Simulation summary

[DFT-r2SCAN] Hf2Co6B (P4/mmm): volume = 11.8 Å³ per atom
[r²SCAN+rVV10] C5H9NO2 (P212121): volume = 7.7 Å³ per atom; vs experiment: volume = 7.97 Å³/atom (diffraction)
[r²SCAN+rVV10] Zr2TiTe4 (C2/m): volume = 26.4 Å³ per atom
[r²SCAN+rVV10] AgSbSBr2 (Cmcm): volume = 25.5 Å³ per atom
[DFT-r2SCAN] Tl5GaF8 (F-43m): volume = 22.7 Å³ per atom
[DFT-r2SCAN] Hf2ZrZn (P4/mmm): volume = 20.4 Å³ per atom
[DFT-r2SCAN] NaEuTi2O6 (Pmn21): volume = 11.2 Å³ per atom
[r²SCAN+U] Eu2Cu(SO4)2(TeO3)2 (P-1): volume = 13.8 Å³ per atom; vs experiment: volume = 13.73 Å³/atom (298 K, diffraction)
[DFT-r2SCAN] ScRhSi2 (Pnma): volume = 15.1 Å³ per atom; vs experiment: volume = 15.06 Å³/atom (diffraction)
[DFT-r2SCAN] Mn2NiPd8 (C2/m): volume = 14.6 Å³ per atom
[DFT-r2SCAN] CoNi14Ru (Amm2): volume = 10.8 Å³ per atom
[DFT-r2SCAN] LaPd2SnSb (P4/nmm): volume = 22.7 Å³ per atom
[r²SCAN+rVV10] C12H8CdI2N2 (C2/c): volume = 13.3 Å³ per atom
[DFT-r2SCAN] NiIr (C2/m): volume = 12.4 Å³ per atom
[r²SCAN+rVV10] La2RhSi (R3m): volume = 29.1 Å³ per atom
[r²SCAN+U] SrMnF4 (Cmcm): volume = 15.6 Å³ per atom
[r²SCAN+rVV10] Ba7BiSb2O2 (I4/mmm): volume = 34.2 Å³ per atom
[DFT-r2SCAN] Ag5Au3S4 (P1): volume = 22.6 Å³ per atom
[DFT-r2SCAN] La3Cu2Zn2As4 (P-3m1): volume = 21.6 Å³ per atom
[DFT-r2SCAN] Y2MgNi9 (R3m): volume = 13.6 Å³ per atom
[DFT-r2SCAN] ZnHfF6 (R-3): volume = 14.5 Å³ per atom
[DFT-r2SCAN] Sc4RhZn3 (Pmmm): volume = 18.0 Å³ per atom
[r²SCAN+U] Fe3V(PO4)6 (R3): volume = 13.0 Å³ per atom
[DFT-r2SCAN] Tb2Cu2In (P4/mbm): volume = 21.0 Å³ per atom